{"compound": "Fe2PtNi", "space_group": "Pmmm", "method": "PBE", "density of states within about 0.2 eV of the Fermi level [states/eV per atom]": 0.603, "mean Fermi velocity [10⁵ m/s]": 4.255, "spin polarisation near the Fermi level [%]": -41.47, "largest spin moment on one atom [μB]": 2.694}
{"compound": "B1 zinc oxide", "method": "r2SCAN", "energy of formation [eV per atom]": -1.6, "measured": "ZnO (hexagonal, P63mc): formation enthalpy -351 kJ/mol (298 K)"}
{"compound": "Sn3Nb3C4Ge2", "space_group": "P3m1", "method": "MACE-MPA-0 (machine-learned potential)", "remark": "doubtful: it includes the strain energy of another functional's geometry", "energy of formation [eV per atom]": 0.4}
{"compound": "Hf3ZrO8", "space_group": "I-42m", "system": "-3% uniaxial strain along [001]", "method": "HSE06@PBE", "calculated band gap [eV]": 6.1}
{"compound": "tetragonal strontium aluminum niobate", "space_group": "P4/mmm", "method": "PBEsol", "density [g/cm³]": 5.453, "mean distance to the nearest neighbour [Å]": 2.075, "lattice constant a [Å]": 3.917, "lattice constant c [Å]": 7.765, "mean distance from the Al site to its 6 nearest neighbours [Å]": 1.949}
{"compound": "trigonal titanium molybdenum aluminum carbide TiMoAlC", "space_group": "P-3m1", "method": "PBE+rVV10L", "density of states within about 0.2 eV of the Fermi level [states/eV per atom]": 0.305}
{"compound": "LaMgGa", "space_group": "P-6m2", "method": "rSCAN", "calculated band gap [eV]": 0.0}
{"compound": "orthorhombic ruthenium tungsten oxide RuWO₅", "space_group": "Amm2", "system": "+2.25% [010]/[001] shear strain", "method": "AM05", "density of states within about 0.2 eV of the Fermi level [states/eV per atom]": 0.246}
{"compound": "cubic intermetallic ThDy", "space_group": "Pm-3m", "method": "PBEsol", "remark": "not the ground state", "net moment [μB per atom]": 2.2}
{"compound": "cubic potassium cadmium iodide KCdI₃", "space_group": "Pm-3m", "method": "r2SCAN", "lattice constant a [Å]": 5.941, "density [g/cm³]": 4.214, "mean distance to the nearest neighbour [Å]": 3.217, "shortest distance from Cd to its first shell of neighbours [Å]": 2.971, "longest distance from Cd to its first shell of neighbours [Å]": 2.971}
{"compound": "trigonal ZrSnS₃Se", "space_group": "P3m1", "system": "under uniaxial strain of +0.75% in the [1-100] direction", "method": "vdW-DF", "calculated smallest direct gap [eV]": 1.244}
{"compound": "orthorhombic calcium magnesium fluoride CaMgF₄", "space_group": "Cmc2₁", "method": "PBE", "calculated band gap [eV]": 6.7}
{"compound": "rhombohedral cadmium metastannate", "space_group": "R32", "system": "using the ZnSnO₃ cell parameters", "method": "HSE06@PBE", "calculated band gap [eV]": 2.6, "measured": "unstrained CdSnO3 (Pnma): band gap 3.0 eV (powder)"}
{"compound": "orthorhombic Cs₂Ni₃P₂I₂", "space_group": "Fmm2", "system": "biaxial ε∥ = +1%, (100) plane", "method": "PBEsol", "longest distance from Cs to its first shell of neighbours [Å]": 3.962, "strain normal to the (100) plane [%]": -0.696}
{"compound": "rhombohedral potassium silver bromide KAgBr₃", "space_group": "R3c", "method": "LAK", "remark": "doubtful: it includes the strain energy of another functional's geometry", "energy of formation [eV per atom]": -1.2}
{"compound": "rock-salt lead(II) sulfide", "method": "HSE06", "calculated smallest direct gap [eV]": 0.934, "measured": "smallest direct gap 0.41 eV (rocksalt, 300 K)"}
{"compound": "orthorhombic mercury thiogallate", "space_group": "Aem2", "method": "PW91", "mean electron mass [electron masses]": 0.18}
{"compound": "hexagonal ReSSe", "space_group": "P6₃mc", "method": "LDA", "energy of formation [eV per atom]": -0.3}
{"compound": "hexagonal rubidium cadmium vanadium oxide RbCd₄VO₇", "space_group": "P6₃mc", "method": "PBE+U", "volume [Å³ per atom]": 15}
{"compound": "tetragonal hafnium disulfide", "space_group": "I4₁/amd", "method": "PET-MAD-S 1.6 (machine-learned potential)", "volume [Å³ per atom]": 23}
{"compound": "trigonal indium gallium aluminum arsenide InGaAlAs₃", "space_group": "P3m1", "system": "using the InGaAlP₃ cell parameters", "method": "PBEsol", "lowest optical phonon at the zone centre (negative if imaginary) [cm⁻¹]": 31.26}
{"compound": "monoclinic NbSbO₅", "space_group": "Cc", "system": "biaxially strained by -2.4% in the (001) plane, cell otherwise fixed", "method": "PBE", "energy relative to the unstrained cell [meV/atom]": 15.00, "mean in-plane stress, positive in tension [GPa]": -8.130}
{"compound": "rhombohedral LaCr₃B₄O₁₂", "space_group": "R32", "method": "r2SCAN", "net moment [μB per atom]": 0.5}
{"compound": "orthorhombic hafnium titanium silicide HfTiSi₄", "space_group": "Amm2", "system": "under uniaxial strain of -0.75% in the [100] direction", "method": "revPBE", "volume [Å³ per atom]": 16}
{"compound": "tetragonal hafnium diselenide", "space_group": "I4₁/amd", "method": "PBE", "calculated band gap [eV]": 0.2, "measured": "HfSe2 (P-3m1): band gap 1.1 eV"}
{"compound": "Mg3PdNi8", "space_group": "P-4m2", "method": "EAM (force field)", "elastic constant C44 [GPa]": 54.34}
{"compound": "monoclinic magnesium cadmium zinc oxide Mg₂CdZnO₄", "space_group": "Cm", "method": "rVV10", "remark": "doubtful: it includes the strain energy of another functional's geometry", "energy of formation [eV per atom]": -2.1}
{"compound": "trigonal sodium rubidium niobium selenide NaRbNbSe₂", "space_group": "P3m1", "method": "LDA", "remark": "doubtful: it includes the strain energy of another functional's geometry", "energy of formation [eV per atom]": -0.7}
{"compound": "rhombohedral gallium(II) sulfide", "space_group": "R3m", "system": "under uniaxial strain of +1.2% in the [0001] direction", "method": "PBEsol+D3(BJ)", "volume [Å³ per atom]": 21, "measured": "unstrained GaS (P63/mmc): volume 21.57 Å³/atom (diffraction)"}
{"compound": "hexagonal GaBP₂", "space_group": "P-6m2", "method": "rVV10", "lowest optical phonon at the zone centre (negative if imaginary) [cm⁻¹]": -204.6}
{"compound": "In2Se3", "system": "sheet", "method": "PBE", "ionization potential [eV]": 6.2}
{"compound": "rhombohedral HfSi₂N₄", "space_group": "R3m", "system": "biaxial ε∥ = -1%, (11-20) plane", "method": "GFN1-xTB (tight binding)", "calculated band gap [eV]": 1.4}